Computed values

We ran rVV10 on Ta₃Nb₃S₄ (Amm2) (remark: doubtful) and found that its near-Fermi-level density of states (DOS, window half-width ≈ 0.4 eV) is 0.508 states/eV per atom.
When Y₄CSeS₂ (P2/m) is calculated with HSE06, the near-Fermi-level density of states (DOS, window half-width ≈ 0.2 eV) is 0.235 states/eV per atom.
We ran OFR2 on CuGePSe (R3m) and found that its V/N is 20.1 Å³/atom.
When W₄Rh (I4/m) is calculated with r2SCAN+SOC, the heat of formation is 0.18 eV/atom.
We ran PBEsol on Zn₂VO₄ (C2/m) and found that its heat of formation is -1.77 eV/atom.
We ran BEEF-vdW on Ga4N3Sb (P3m1) (on the lattice of Ga4N3As) and found that its near-Fermi-level density of states (DOS, window half-width ≈ 0.2 eV) is 0.352 states/eV per atom.
When CdZn4S3Te2 (R3m) is calculated with HSE06, the V/N is 24.6 Å³/atom.
When Ga₂Al₂As₃Sb (C2) is calculated with PET-OMAD-S (machine-learned potential), the heat of formation is -0.29 eV/atom.
We ran r2SCAN on Pb₄SeTe₃ (P4/mmm) (-1.5% biaxial strain in the (110) plane) and found that its V/N is 32.7 Å³/atom.
We ran PBEsol on KBrCl₂ (R3̄m) (+4.5% shear strain between [1-100] and [0001]) (remark: without LO-TO splitting) and found that its highest-frequency Γ mode without LO–TO splitting is 273 cm^-1.
When Ti₂TaAlC₂ (P6₃mc) is calculated with r2SCAN, the phonon-limited in-plane resistivity ρ_ab at 300 K is 25.68 μΩ cm, the e-ph resistivity at 300 K (I ∥ c) is 45.70 μΩ cm, the electron-phonon coupling constant λ is 0.272 and the electron mean free path at 300 K is 7.892 nm.
When Sr₂IrRuFe₂Sn₄ (C222) is calculated with r2SCAN, the net magnetic moment μ is 0.57 μ_B/atom.
We ran PBEsol on In2Ga2PAs3 (P3m1) and found that its frequency of the lowest Γ-point optical mode (negative values denote imaginary frequencies) is 37.53 cm^-1.
When VMnAl (I4mm) is calculated with MACE-MPA-0 (machine-learned potential), the frequency of the lowest Γ-point optical mode (negative values denote imaginary frequencies) is 155.7 cm^-1.
When Ba2CoGa (R3m) (on the lattice of Ba2PtGa) is calculated with HSE06, the calculated VBM–CBM gap is 0.00 eV.
We ran HSE06 on TiPt₂Ag (I4/mmm) and found that its heat of formation is -0.71 eV/atom.
We ran PBEsol on Ba₂GaSi (Amm2) and found that its B_0 is 28 GPa.
When Ga₄PAsSb₂ (Pmm2) is calculated with r2SCAN, the frequency of the lowest Γ-point optical mode (negative values denote imaginary frequencies) is 52.64 cm^-1, the directionally averaged lattice thermal conductivity κ_L at 300 K is 18.91 W/(m·K) and the average lattice thermal conductivity of the isotopically pure crystal at 300 K is 19.31 W/(m·K).
When InGaAlBAsN₃ (P1) is calculated with r2SCAN, the B_0 is 156 GPa.
When MgCdZn₃Se₅ (R3m) is calculated with PBEsol, the elastic Debye temperature θ_D is 236.2 K.
When KSnSb (P3m1) is calculated with PBEsol, the V/N is 35.7 Å³/atom. Experiment gives KSnSb (P63mc) a volume of 35.89 Å³/atom (diffraction).
When Mg2CdZnSe4 (Cm) (+1.6% biaxial strain in the (001) plane) is calculated with r2SCAN, the energy difference ΔE with respect to the unstrained lattice is 2.880 meV per atom and the mean in-plane stress σ_∥ (positive = tensile) is 1.094 GPa.
We ran HSE06 on Zr₂TiAg (P4/mmm) and found that its calculated VBM–CBM gap is 0.00 eV.
We ran PET-MAD-S 1.6 (machine-learned potential) on MgCd₃Te₄ (I4̄2m) and found that its V/N is 34.8 Å³/atom.
When Sn₂GeSi (R3m) is calculated with PET-OMAD-S (machine-learned potential), the single-crystal elastic constant C44 is 20.51 GPa, the Poisson's ratio (Hill) is 0.308, the hardness (Vickers, empirical estimate) is 3.504 GPa, the v_L (polycrystal) is 4.063 km s⁻¹, the shear sound speed (polycrystalline) is 2.141 km s⁻¹ and the elastic Debye temperature θ_D is 235.5 K.
We ran r2SCAN on Ca₂Zn₂Al (Immm) and found that its heat of formation is -0.33 eV/atom.
When Nb₄CuAl (I422) is calculated with HSE06, the single-crystal elastic constant C33 is 319.5 GPa, the single-crystal elastic constant C44 is 97.76 GPa, the Poisson's ratio (Hill) is 0.294, the v_L (polycrystal) is 6.149 km s⁻¹, the shear sound speed (polycrystalline) is 3.322 km s⁻¹ and the elastic Debye temperature θ_D is 433.0 K.
We ran HSE06 on alpha-WSnO₄ (remark: doubtful: two programs disagree under PBEsol) and found that its calculated direct band gap is 2.409 eV. In the lab, WSnO4 (β, P213) shows a band gap of 2.7 eV (approximate).
We ran HSEsol on Al₃NiPt₄ (I4/mmm) and found that its V/N is 13.6 Å³/atom.
We ran r2SCAN on BaNi2Ge2O7 (I4/mmm) (remark: not the ground state) and found that its net magnetic moment μ is 0.33 μ_B/atom.
When pyrochlore Lu₂V₂O₇ (-2.4% uniaxial strain along [110]) is calculated with r2SCAN+D3(BJ), the V/N is 10.8 Å³/atom.
When V2Se (P4/nmm) is calculated with HSE06+D3(BJ), the frequency of the lowest Γ-point optical mode (negative values denote imaginary frequencies) is -70.96 cm^-1.